compound, space group, method, remark, result, observed
scheelite-type NaIO4, -, r2SCANh, -, E_f -0.66 eV per atom, formation enthalpy -429.28 kJ/mol (298 K)
vacancy-ordered double perovskite Rb2TeBr6, -, "HSE06, corrected for spin-orbit coupling", -, E_f -1.11 eV per atom, -
rock-salt EuS, -, vdW-DF3-opt2, "the same as without the splitting, since it is a metal in vdW-DF3-opt2", maximum Gamma-point phonon wavenumber with the LO-TO correction 216 cm^-1, "zone-centre LO phonon 266.5 cm⁻¹ (cubic, IR measurement)"
HgIn2S4, No. 227, revTPSS, -, lattice constant a 10.965 Å, a = 10.812 Å